First-principles data

Within DFT (LDA), orthorhombic RhCo2Cu2Al (Imm2, No. 44) is found to have a D(E) averaged from about 0.2 eV below to about 0.2 eV above EF of 1.130 states/eV per atom, a spin polarization ratio near the Fermi energy of -46.38 % and a largest on-site spin moment of 1.289 μB.
In experiments on ErPdSb (F-43m), a = 6.472 Å (single crystal, single-crystal X-ray diffraction). MgAgAs-type ErPdSb was studied in DFT (PBEsol), where its lattice parameter a equals 6.513 angstrom, its ρ equals 9.507 g/cm^3 and its avg. NN distance rNN equals 2.820 angstrom.